DFT results

formula & symmetry & system & expt. & method & calculated bandgap [eV] \\
\hline
1T-NbSe$_2$ & - & +2.4% uniaxial strain parallel to [1$\bar{1}$00] & unstrained NbSe2 (P63/mmc): band gap 0 eV (a metal, no gap) & r2SCAN+D3(BJ) & 0.00 \\
ordered Sr$_{0.25}$Ca$_{0.75}$Po & Pm$\bar{3}$m, No. 221 & (110)-plane biaxial strain: +1.5%, cell clamped out of plane & - & PBEsol & 1.30 \\